r2SCAN gives ordered Sc0.5Ga0.5N (Pmc2_1) a theoretical energy band gap of 2.89 eV.
HSE06 predicts that Hf3Ag4S8 (P2_13) has a theoretical energy band gap of 2.18 eV.
As measured, MgGeO3 (Pbca) has an optical gap of 5.68 eV (polycrystal, 295 K, diffuse reflectance). DD-RSH-CAM with spin-orbit coupling predicts that ilmenite-type magnesium metagermanate has a theoretical energy band gap of 7.68 eV.
r2SCAN+D4 gives Si2O (P6_3/mmc) a theoretical energy band gap of 0.00 eV.
Experimentally, CuI (F-43m) has a band gap of 3.12 eV. HSE06 with spin-orbit coupling predicts that tetragonal copper monoiodide has a theoretical energy band gap of 2.57 eV.
HSE06 gives Pt4Mn2Mg3Sr3O18 (C2/m) a theoretical energy band gap of 2.78 eV.
HSE06 predicts that beryllium phosphorus nitride (I-42d) has a theoretical energy band gap of 5.05 eV.
HSE06 predicts that ordered Ga1.25Al1.75O4 (P6_3/mmc) has a theoretical energy band gap of 4.05 eV.
As measured, GeS0.25Se0.75 (alloy, Pnma) has a band gap of 1.27 eV (nanostructure, diffuse reflectance). HSE06 predicts that Ge4Se3S (R3m) has a theoretical energy band gap of 0.27 eV.
DD-r2SCANH with spin-orbit coupling gives niobium(IV) oxychloride (C2) a theoretical energy band gap of 2.49 eV.
r2SCAN+rVV10 gives Zn2Hg (Fd-3m) a theoretical energy band gap of 0.00 eV.
In experiments on ZnMoO4 (P2/c), the band gap is 3.17 eV (powder, diffuse reflectance). r2SCANh predicts that β-zinc molybdenum oxide has a theoretical energy band gap of 3.40 eV.
DD-RSH-CAM with spin-orbit coupling predicts that AlZn2AsSe2 (Cmc2_1) has a theoretical energy band gap of 2.99 eV.
HSE06 predicts that ordered ZnSb1.5As0.5 (P4_1) has a theoretical energy band gap of 0.80 eV.
r2SCAN+rVV10 gives InGeS (R-3m) a theoretical energy band gap of 0.64 eV.
DD-RSH-CAM predicts that aluminium monosulfide (Imm2) has a theoretical energy band gap of 2.78 eV.